Calculated properties

SCAN gives Ba1 Hf2 O6 Sr1 in P4/mmm (uniaxially strained by +1% along [001], zero transverse strain) a theoretical VBM–CBM gap of 4.15 eV.
SevenNet-l3i5 (machine-learned potential) predicts that Mg4 S3 Sn1 Te2 in I4mm has a cell volume per atom of 23.0 Å3/atom.
PBEsol gives Al1 Hf1 in P-6m2 (remark: without LO-TO splitting) an ω_max(Γ) of 295 cm-1.
HSE06@PBE predicts that Hf1 O6 Pb2 Zr1 in P4/mmm has a theoretical VBM–CBM gap of 3.50 eV.
rigid-ion Morse (force field) predicts that alpha-LiAlO2 in R-3m (+2.4% uniaxial strain along [1-100], other dimensions held) has a ΔE vs. the undeformed cell of 5.753 meV per atom and a uniaxial tensile stress (negative in compression) of 9.405 GPa.
HSE06@PBE predicts that Al1 As2 Ga1 in P-4m2 (+1.6% (001) biaxial strain) has a theoretical VBM–CBM gap of 1.62 eV.
LDA predicts that Al1 Na1 Si1 in P4/nmm (+2.25% (001) biaxial strain, out-of-plane dimension fixed) has a lowest ω_opt(Γ) (< 0 if imaginary) of 113.6 cm-1.
PBEsol gives LaCuOSe in P4/nmm a total (electronic + ionic) dielectric constant of 20.2.
In the lab, unstrained Se (P21/c) shows an optical gap of 2.2 eV (300 K, optical transmission). r2SCAN+D3(BJ) predicts that Se in P21/c (-1% biaxial strain in the (001) plane) has a theoretical minimum direct band gap of 1.459 eV.
PBE+D3(BJ) gives Nb1 S1 Se1 in R3m a D_calc of 5.747 g/cc, a mean nearest-neighbour (NN) spacing of 2.504 Å, a lattice parameter a of 3.358 Å, a unit-cell edge length c of 18.10 Å and an average nearest-neighbor distance at the 6-coordinate Nb site of 2.529 Å.
As measured, Al0.25Ga0.25In0.5P (alloy, F-43m) has a band gap of 2.25 eV (disordered alloy, at direct-indirect crossover composition). HSE06@PBE gives Al1 Ga1 In2 P4 in P3m1 (P3m1 ordered phase, 20% dissimilar pairs) a theoretical VBM–CBM gap of 1.40 eV.
PET-OMat-S (machine-learned potential) gives Bi1 Te4 V1 in P2/m (-1.2% (001) biaxial strain) (remark: doubtful: it relaxed to a cell whose proportions differ from the given one's by over 8%) a cell volume per atom of 30.6 Å3/atom.
Experiment gives O2 Si1 (P3121) a volume of 12.56 Å³/atom (diffraction). PET-OMAD-S+D3(BJ) (machine-learned potential) predicts that O2 Si1 in Fddd has a cell volume per atom of 13.7 Å3/atom.
PET-OMat-S+D3(BJ) (machine-learned potential) predicts that Janus SnSSe in P3m1 (+0.8% biaxial strain in the (0001) plane) has a cell volume per atom of 24.3 Å3/atom.
SevenNet-l3i5 (machine-learned potential) predicts that Al4 As4 Bi1 In2 P1 in P3m1 (at 4.5 GPa) has a cell volume per atom of 24.7 Å3/atom.
LDA gives TiNbMo2 in Imm2 (+1.6% biaxial strain in the (001) plane) a D(E) averaged from about 0.2 eV below to about 0.2 eV above E_F of 0.923 states/eV per atom.
HSE06@PBE gives Ge1 O8 Si1 Zr2 in I-4 (+3% (110) biaxial strain) a theoretical VBM–CBM gap of 5.72 eV.
r2SCAN predicts that N6 Nb4 Ti1 Zr1 in C2 (+1.6% (001) biaxial strain) has a lattice parameter a of 5.578 Å, a cell length b of 9.355 Å, a unit-cell edge length c of 5.312 Å, a D_calc of 7.514 g/cc, a mean nearest-neighbour (NN) spacing of 2.169 Å and a smallest first-neighbour distance of niobium of 2.146 Å.
PBE+D3(BJ) gives O2 Sn1 in P6_3mc a C33 of 37.04 GPa and a C44 of 19.77 GPa.
revTPSS predicts that As1 Te1 in Fm-3m (-1% (001) biaxial strain) has a cell volume per atom of 24.9 Å3/atom.
PBEsol predicts that Ge1 O6 Ti2 in C222 (remark: doubtful) has a theoretical VBM–CBM gap of 3.82 eV.
AM05 gives Ta2Nb3C5 in R-3m (on the lattice of Ta2Nb3N5) a theoretical VBM–CBM gap of 0.00 eV.
GLLB-SC predicts that Al1 Bi1 O6 Pb2 in Fm-3m (at 12 GPa) has a theoretical minimum direct band gap of 2.389 eV.
LDA gives B12 Th1 in Fm-3m (+2.4% (111) biaxial strain) a D(E) averaged from about 0.4 eV below to about 0.4 eV above E_F of 0.135 states/eV per atom, a ΔE vs. the undeformed cell of 17.78 meV per atom and a mean in-plane normal stress in the tension-positive convention of 13.91 GPa.
PBEsol predicts that BiFeTa2O8 in Cm has a smallest first-neighbour distance of oxygen of 1.909 Å and a longest O–X distance (X = first-shell neighbor) of 2.444 Å.
AM05 predicts that HfSiC2 in R3m has a formation energy of 0.01 eV atom⁻¹.
r2SCAN+rVV10 predicts that ZrWS4 in P2/m (at 1.5 GPa) has a theoretical VBM–CBM gap of 0.00 eV.
In the lab, LiPd (Pm-3m) shows a = 2.977 Å (diffraction). PBE predicts that CsCl-type LiPd in Pm-3m has a D_calc of 7.038 g/cc, a mean nearest-neighbour (NN) spacing of 2.590 Å, a lattice parameter a of 2.991 Å and an average nearest-neighbor distance at the 8-coordinate Pd site of 2.590 Å.
vdW-DF gives Ni3 Pd1 Si4 in Pm (+2.25% (100) biaxial strain) a D(E) averaged from about 0.2 eV below to about 0.2 eV above E_F of 0.321 states/eV per atom.
PBE gives InAlN2 in P3m1 a formation energy of -0.53 eV atom⁻¹.
r2SCAN predicts that Nb3 O8 W1 in Cmmm (-2% (010) biaxial strain) has a D(E) averaged from about 0.4 eV below to about 0.4 eV above E_F of 0.411 states/eV per atom, a ΔE vs. the undeformed cell of 19.81 meV per atom and a mean in-plane normal stress in the tension-positive convention of -13.95 GPa.
r2SCAN predicts that hcp Ir in P6_3/mmc (+2% (0001) biaxial strain, out-of-plane dimension fixed) (remark: doubtful) has a mean Fermi velocity ⟨v_F⟩ of 4.901 10⁵ m/s.